Calculated properties

Task: estimate the PBEsol result for Fr2CuAgO4 (Amm2) (+3% uniaxial strain along [100], other dimensions held).
Answer: E_strained − E_unstrained 8.396 meV per atom and uniaxial stress (tension positive) 3.758 GPa

Measurements on TiZn2 (P63/mmc) find a volume of 15.19 Å³/atom (diffraction).
Q: What does vdW-DF3-opt2 give for trigonal TiZn₂ (P3̄m1)?
A: The mean atomic volume is 14.6 Å³/atom.

Task: estimate the LDA result for monoclinic Al₆C₃TeS₂ (C2) (remark: doubtful: it includes the strain energy of another functional's geometry).
Answer: heat of formation -0.38 eV/atom

Task: estimate the TM result for orthorhombic TaW₂Mo (Immm) (4 GPa).
Answer: mean atomic volume 16.0 Å³/atom

Q: What does MACE-MPA-0 (machine-learned potential) give for orthorhombic Sr₃Cu₂O₅ (Immm)?
A: The mean atomic volume is 14.4 Å³/atom.

Task: estimate the BEEF-vdW result for In2GaAlSb4 (P3m1).
Answer: mean atomic volume 33.9 Å³/atom

Q: What does r2SCAN-L give for monoclinic NbMoGe₄ (C2/m)?
A: The electronic density of states near the Fermi level (within about 0.2 eV) is 0.316 states/eV per atom.

Q: What does r2SCAN+rVV10 give for rhombohedral AsAt₃ (R3̄)?
A: The conduction-band effective mass is 0.29 m₀.

Q: What does r2SCAN give for rhombohedral Zn₃MoO₆ (R3)?
A: The mean atomic volume is 10.8 Å³/atom.

Task: estimate the DD-r2SCANH result for monoclinic SbSeCl (P2₁/m).
Answer: calculated min. direct gap 1.852 eV

In the lab, Mn3ZnC (Pm-3m) shows a saturation moment per atom of 0.942 μB (cubic perovskite, ferromagnetic cubic phase, extrapolated from 231 K).
Q: What does PBEsol give for cubic Mn₃ZnC (Pm3̄m)?
A: The net spin moment is 1.11 μB/atom.

Task: estimate the HSE03 result for MgCu2In2S5 (Cm).
Answer: calculated min. direct gap 1.098 eV

In experiments on unstrained SnSe (Fm-3m), the volume is 27.27 Å³/atom (diffraction).
Task: estimate the LDA result for rock-salt SnSe (Fm-3m) (-3% uniaxial strain along [111]).
Answer: mean atomic volume 25.4 Å³/atom

Q: What does PBEsol give for orthorhombic TiNbRu₃Ga (Amm2) (remark: without LO-TO splitting)?
A: The highest optical phonon frequency at Γ is 281 cm⁻¹.

Q: What does r2SCAN give for hexagonal Pd₅Mg (P6̄2m) (remark: doubtful)?
A: The electronic density of states near the Fermi level (within about 0.2 eV) is 1.116 states/eV per atom.

Q: What does MACE-MPA-0 (machine-learned potential) give for monoclinic Ca₂Mg₂Ag₃AuZn₂ (C2)?
A: The largest normal-mode wavenumber at the simulation cell's Brillouin-zone center is 210.2 cm⁻¹ and the ΔE_mix vs. I4̄m2 CaMgAu₂Zn and I4̄m2 CaMgAg₂Zn is -4.786 meV per atom.

Task: estimate the PBEsol result for Pb5SnTe6 (C2/m).
Answer: mean atomic volume 33.1 Å³/atom

Task: estimate the r2SCAN+rVV10 result for Y2NiZnSi2 (Pmm2).
Answer: heat of formation -0.80 eV/atom

Q: What does PET-OMat-S (machine-learned potential) give for orthorhombic BiSbIn₂O₆ (Pmn2₁) (uniaxial strain ε = +2% along [001])?
A: The mean atomic volume is 14.2 Å³/atom.

Task: estimate the PBEsol result for BeZn3S3Se (R3m).
Answer: mean atomic volume 18.6 Å³/atom

Task: estimate the PBEsol result for tetragonal LaCo₂In₂B (P4/mmm) (remark: without LO-TO splitting).
Answer: highest optical phonon frequency at Γ 468 cm⁻¹

Q: What does r2SCAN give for tetragonal Ba₂Sr₂Bi₂O (I4/mmm)?
A: The heat of formation is -1.62 eV/atom.

Q: What does PBEsol+DMFT give for antiperovskite Mn4N (Pm-3m)?
A: The max. long-lived d moment (PM state) is 3.862 μB and the instantaneous d-shell moment (maximum over sites) is 3.953 μB.

Task: estimate the AK13 result for tetragonal CsMg₂Cd₂As₃ (P4mm).
Answer: mean high-frequency relative permittivity 7.028 and n∞ (orientational average) 2.651